{"formula": "NiCuAl", "sg": "#156", "case": "+3.6% biaxial strain in the (10-10) plane", "xc": "PET-OMAD-S (machine-learned potential)", "strain energy [meV/atom]": 21.57, "average in-plane stress (σxx + σyy)/2 (tensile > 0) [GPa]": 7.437}
{"formula": "TaHfCN", "sg": "#160", "xc": "LDA", "near-Fermi-level density of states (DOS, window half-width ≈ 0.2 eV) [states/eV per atom]": 0.292, "mean carrier speed at the Fermi energy [10⁵ m/s]": 7.799}
{"formula": "TiNiSi", "sg": "#216", "xc": "LDA", "calculated energy band gap [eV]": 0.82}
{"formula": "Sn₅Cd₃O₈", "sg": "#8", "case": "+1.2% biaxial strain in the (001) plane", "xc": "rVV10", "cell length a [angstrom]": 23.79, "unit-cell parameter b [angstrom]": 4.054, "c [angstrom]": 6.155, "volumetric mass density [g cm⁻³]": 5.961, "mean nearest-neighbor separation [angstrom]": 2.153, "distance from cadmium to the closest atom in its first coordination shell [angstrom]": 2.256}
{"formula": "BaAl₂SnO₆", "sg": "#155", "case": "at 4.5 GPa", "xc": "rigid-ion Morse (force field)", "mean atomic volume [A^3/atom]": 10.8}
{"formula": "PbCd₃Se₂Te₂", "sg": "#8", "xc": "PBE+D3(BJ)", "hole conductivity effective mass (directional harmonic mean) [m_0]": 0.497}
{"formula": "cubic perovskite LaFeO₃", "case": "at 5 GPa", "xc": "PBE", "remark": "doubtful", "magnetic moment [μB per atom]": 0.54, "expt.": "LaFeO3 (orthorhombic perovskite, Pnma) at ambient pressure: saturation moment per atom 0.0088 μB (single crystal, in a saturating field, weak ferromagnetic moment of canted antiferromagnet)"}
{"formula": "PtSTe", "case": "2D sheet", "xc": "r²SCAN", "remark": "doubtful", "E_vac − E_VBM [eV]": 3.61}
{"formula": "ordered PdGe₀.₅Si₀.₅", "sg": "#99", "xc": "PBEsol", "remark": "without LO-TO splitting", "highest phonon wavenumber at q = 0 (without LO–TO splitting) [cm⁻¹]": 304}
{"formula": "ScInYGaN₄", "sg": "#10", "case": "-0.8% uniaxial strain along [100]", "xc": "PET-MAD-S 1.6 (machine-learned potential)", "strain energy [meV/atom]": 0.694, "stress along the uniaxial loading direction (positive for tension) [GPa]": -2.271}
{"formula": "ordered Ge₀.₂₅Si₀.₇₅", "sg": "#12", "xc": "r²SCAN", "average Ge-site bond length (4 nearest neighbors) [angstrom]": 2.409}
{"formula": "stannite Cu2HgGeS4", "sg": "I-42m", "xc": "r²SCAN", "cell length a [angstrom]": 5.509, "c [angstrom]": 10.49, "volumetric mass density [g cm⁻³]": 5.512, "mean nearest-neighbor separation [angstrom]": 2.304, "distance from germanium to the closest atom in its first coordination shell [angstrom]": 2.253, "distance from germanium to the furthest atom in its first coordination sphere [angstrom]": 2.253, "expt.": "a = 5.487, c = 10.542 Å (diffraction), density 5.5339 g/cm³ (low-temperature tetragonal, calculated from X-ray cell)"}
{"formula": "ZrTi3Si4", "sg": "Pm", "xc": "PBEsol", "near-Fermi-level density of states (DOS, window half-width ≈ 0.2 eV) [states/eV per atom]": 0.303}
{"formula": "Si5C7", "sg": "Amm2", "xc": "LDA", "calculated energy band gap [eV]": 0.00}
{"formula": "AlCu", "sg": "#194", "xc": "r²SCAN", "near-Fermi-level density of states (DOS, window half-width ≈ 0.2 eV) [states/eV per atom]": 0.406, "mean carrier speed at the Fermi energy [10⁵ m/s]": 10.03}
{"formula": "Cs4HgP2", "sg": "R-3m", "xc": "PET-OMAD-S (machine-learned potential)", "elastic constant C44 [GPa]": 4.49, "Poisson's ratio (Hill)": 0.315, "longitudinal acoustic velocity (polycrystalline average) [km s⁻¹]": 2.293, "vt (polycrystal) [km s⁻¹]": 1.191, "elastic-constant Debye temperature TD [K]": 113.3}
{"formula": "ordered HgSe₀.₂₅Te₀.₇₅", "sg": "#160", "case": "-1.5% biaxial strain in the (0001) plane", "xc": "Stillinger-Weber (force field)", "strain energy [meV/atom]": 3.313, "average in-plane stress (σxx + σyy)/2 (tensile > 0) [GPa]": -1.108}
{"formula": "InGaPAs", "sg": "P3m1", "case": "-1.2% biaxial strain in the (0001) plane", "xc": "PBEsol", "calculated energy band gap [eV]": 0.00}
{"formula": "WMo3S8", "sg": "Imm2", "case": "+0.5% biaxial strain in the (010) plane", "xc": "GFN1-xTB (tight binding)", "remark": "doubtful: it relaxed to a cell whose proportions differ from the given one's by over 8%", "calculated lowest direct bandgap [eV]": 1.191}
{"formula": "NiW", "sg": "#25", "case": "-0.5% biaxial strain in the (001) plane", "xc": "PBEsol", "distance from nickel to the furthest atom in its first coordination sphere [angstrom]": 3.009, "strain along the (001) plane normal [%]": 0.527}
{"formula": "HfZrGe₂O₈", "sg": "#21", "xc": "HSEsol", "calculated lowest direct bandgap [eV]": 4.714}
{"formula": "CsLi3O2", "sg": "P-3m1", "xc": "SevenNet-l3i5 (machine-learned potential)", "elastic constant C11 [GPa]": 17.26, "elastic constant C12 [GPa]": 17.59, "elastic constant C13 [GPa]": 8.78, "elastic constant C33 [GPa]": 11.27, "elastic constant C44 [GPa]": 4.79}
{"formula": "Zn₃CdS₂SeTe", "sg": "#8", "case": "+1.5% biaxial strain in the (001) plane", "xc": "r²SCAN+D4", "calculated energy band gap [eV]": 0.93}
{"formula": "Hf2GeO6", "sg": "P-3m1", "xc": "MACE-MPA-0 (machine-learned potential)", "remark": "without LO-TO splitting", "highest phonon wavenumber at q = 0 (without LO–TO splitting) [cm⁻¹]": 594}